Ta3Sn (Pm-3n) / SevenNet-0 (machine-learned potential) / V/N 18.9 Å³ per atom; vs experimental value: volume 18.36 Å³/atom (diffraction)
Hf₄ZnInC₂ (P6̄m2), neutral hafnium vacancy (site 2 of 2), 32-atom host supercell, chemical potentials taken from the elemental phases / AM05 (remark: doubtful: it includes the strain energy of another functional's geometry) / E_form 5.07 eV
SrBiO2Br (P21/m), (010) surface, 8.5 Å film / r2SCAN+D3(BJ)-ATM / E_vac − E_VBM 5.94 eV
Ta5B2Ge (I4/mcm), Al substituting for B, 25% Al / hybrid DFT (HSE06) / density of states N(E) averaged over approximately EF ± 0.4 eV 0.285 states/eV per atom
Mg₃Zn₂Sn (P4/mmm) / r2SCAN+SOC (remark: doubtful: it includes the strain energy of another functional's geometry) / formation energy from the elements -0.05 eV atom⁻¹
LiSmTe₂ (R3̄m) / MACE-MPA-0 (machine-learned potential) / V/N 29.9 Å³ per atom
Mg₂Hg₂Zn₃S₇ (Cm) / DFT-PBEsol / formation energy from the elements -0.79 eV atom⁻¹
BaHfAsPO₈ (Cm) / MACE-MPA-0 (machine-learned potential) / frequency of the highest optical mode at Γ in the computed cell 1084 cm⁻¹ / mixing enthalpy with respect to C2/m BaHfP₂O₈ and C2/m BaHfAs₂O₈ 3.498 meV per atom
MoCrC (P3m1), neutral Cr interstitial, 27-atom cell, from the pure elements / DFT (r2SCAN) / E_form 4.94 eV
Au₄InGa₂(101̄1) slab (R3̄m), 3.6 Å thin film / hybrid DFT (HSE06) (remark: doubtful: it includes the strain energy of another functional's geometry) / γ_surf 0.52 J m⁻²
Cu2CdSiS4 (Pmn21), Cr substituting for Cd, 1 in 4 / BEEF-vdW / cell spin magnetic moment 4 μB / largest atomic spin magnetic moment 3.632 μB
La₂Cu₆P₃(101̄0) slab (P6̄2m), 12.4 Å thin film / DFT (LDA) / workfunction 3.07 eV